Calculated properties

intermetallic MgZrCuRh in P-42m by r2SCAN+rVV10 -> DOS near E_F (about ±0.4 eV) 0.581 states/eV per atom
BaLaNO in Pca21 by PBEsol -> calculated minimum direct band gap 1.102 eV
ErNiGa5 in P4/mmm by SevenNet-0 (machine-learned potential) -> atomic volume 17.5 Å³/atom
Ru7Rh2Ni in P3m1 by MACE-MPA-0 (machine-learned potential) -> atomic volume 13.7 Å³/atom
Sr2Ga2O5 in Immm by PBEsol -> atomic volume 20.5 Å³/atom
AgGaP2Se6 in P-31c by HSE06+D3 -> atomic volume 24.0 Å³/atom [experimental value: volume 23.44 Å³/atom (diffraction)]
LiGaSe2 in P-4m2 by PBEsol+D3(BJ) (remark: doubtful) -> m_h* (harmonic average over directions) 0.424 m0
ZrTa2Ti3Sn3 in Amm2 by PBEsol -> DOS near E_F (about ±0.2 eV) 0.649 states/eV per atom, isotropic shear modulus μ (Hill approximation) 43.10 GPa, Hill Young's modulus E_H 117.4 GPa, Poisson's ratio ν_H in the Hill approximation 0.362, aggregate compressional wave velocity V_P 4.644 km s⁻¹, polycrystalline transverse sound velocity 2.161 km s⁻¹